{"compound": "VSeTe", "space_group": "P3m1", "method": "mBEEF", "total magnetic moment per atom [μB/atom]": 0.45}
{"compound": "Sr2Ag2CoO2S2", "space_group": "I4/mmm, tetragonal", "method": "DFT-PBEsol", "total magnetic moment per atom [μB/atom]": 0.25}
{"compound": "CaLa2VO6", "space_group": "R-3, rhombohedral", "method": "EV93", "total magnetic moment per atom [μB/atom]": 0.10}
{"compound": "FeAgNi", "space_group": "I4mm, tetragonal", "method": "MN15-L", "total magnetic moment per atom [μB/atom]": 1.27}
{"compound": "Ti2CoS3", "space_group": "P6_322, hexagonal", "method": "DFT-r2SCAN", "remark": "not the ground state", "total magnetic moment per atom [μB/atom]": 0.74}
{"compound": "MgMnCo2", "space_group": "P4/mmm, tetragonal", "system": "-0.75% biaxial strain parallel to (001)", "method": "DFT-PBEsol", "total magnetic moment per atom [μB/atom]": 0.82}
{"compound": "Pr2Fe3CuB4", "space_group": "C222, orthorhombic", "method": "DFT-PBEsol", "total magnetic moment per atom [μB/atom]": 0.36}
{"compound": "KRuF6", "space_group": "R-3", "method": "DFT-HSE06", "total magnetic moment per atom [μB/atom]": 0.38}
{"compound": "Mn3ZnS2Te2", "space_group": "Pm, monoclinic", "system": "+3.6% shear deformation between [001] and [010]", "method": "BLYP+U", "total magnetic moment per atom [μB/atom]": 0.00}
{"compound": "Co5In", "space_group": "P-62m, hexagonal", "method": "DFT-r2SCAN", "total magnetic moment per atom [μB/atom]": 1.47}
{"compound": "Ti3Ta2NbFe3Ru3", "space_group": "Cmm2, orthorhombic", "method": "DFT-PBEsol", "total magnetic moment per atom [μB/atom]": 0.18}
{"compound": "Na2LiMoF6", "space_group": "Fm-3m", "method": "r²SCAN+SOC", "total magnetic moment per atom [μB/atom]": 0.30}
{"compound": "TlCoCl3", "space_group": "P6_3/mmc, hexagonal", "system": "-2.4% biaxial strain parallel to (10-10)", "method": "LDA+U", "total magnetic moment per atom [μB/atom]": 0.60}
{"compound": "SrVF6", "space_group": "R-3m, rhombohedral", "method": "WC", "total magnetic moment per atom [μB/atom]": 0.12}
{"compound": "Li2ScMnSe4", "space_group": "P2/m, monoclinic", "method": "r²SCAN+rVV10", "total magnetic moment per atom [μB/atom]": 0.50}
{"compound": "PbCrF6", "space_group": "R-3", "system": "on the lattice of CaCrF6", "method": "DFT-PBEsol", "total magnetic moment per atom [μB/atom]": 0.25}
{"compound": "CrSi2", "space_group": "P4/mmm", "method": "rVV10", "remark": "not the ground state", "total magnetic moment per atom [μB/atom]": 0.49}
{"compound": "LaTi2Ga2", "space_group": "I4/mmm, tetragonal", "method": "DFT-HSE06", "total magnetic moment per atom [μB/atom]": 0.55}
{"compound": "Ni2Ag3", "space_group": "R-3m", "method": "TM", "total magnetic moment per atom [μB/atom]": 0.12}
{"compound": "Eu2CdBi2", "space_group": "Cmc2_1, orthorhombic", "method": "DFT-r2SCAN", "total magnetic moment per atom [μB/atom]": 2.80}
{"compound": "CsNdSe2", "space_group": "R-3m, rhombohedral", "method": "DFT-HSE06", "total magnetic moment per atom [μB/atom]": 0.75}
{"compound": "InCrO2", "space_group": "R-3m, rhombohedral", "method": "PBEsol+SOC", "total magnetic moment per atom [μB/atom]": 0.74}
{"compound": "Fe7Al2", "space_group": "P-3m1", "method": "DFT-r2SCAN", "total magnetic moment per atom [μB/atom]": 1.91}
{"compound": "Dy2CuAu", "space_group": "Fm-3m, cubic", "method": "PBEsol+D3(BJ)+U", "total magnetic moment per atom [μB/atom]": 2.45}
{"compound": "VPbO2", "space_group": "R-3m, rhombohedral", "system": "+1% [11-20] uniaxial strain", "method": "DFT-HSE06", "total magnetic moment per atom [μB/atom]": 0.48}
{"compound": "RuNiPt2", "space_group": "Fm-3m, cubic", "system": "with the lattice vectors of RuNiAl2", "method": "DFT (LDA)", "total magnetic moment per atom [μB/atom]": 0.31}
{"compound": "Zr2Co2Ag", "space_group": "Immm, orthorhombic", "system": "+1.5% equibiaxial strain in (001), other strain components zero", "method": "DFT-HSE06", "remark": "doubtful: it relaxed to a cell whose proportions differ from the given one's by over 8%", "total magnetic moment per atom [μB/atom]": 0.28}
{"compound": "ZrCoNiSi2", "space_group": "I-4m2, tetragonal", "system": "-2% [001] uniaxial strain", "method": "OFR2", "total magnetic moment per atom [μB/atom]": 0.21}
{"compound": "Mn2AlB2 MAB phase", "space_group": "Cmmm, orthorhombic", "system": "-1% [100] uniaxial strain", "method": "DFT-HSE06", "total magnetic moment per atom [μB/atom]": 0.20}
{"compound": "L21 MnFe2Si", "system": "+1.2% shear deformation between [110] and [001]", "method": "MS2", "total magnetic moment per atom [μB/atom]": 0.75, "observed": "unstrained MnFe2Si (Fm-3m): saturation moment per atom = 0.65 μB (magnetization)"}
{"compound": "VPd5", "space_group": "Cmmm, orthorhombic", "method": "LAK", "total magnetic moment per atom [μB/atom]": 0.25}
{"compound": "NiSn", "space_group": "P6_3/mmc, hexagonal", "system": "with the lattice vectors of IrSn", "method": "BEEF-vdW", "total magnetic moment per atom [μB/atom]": 0.00}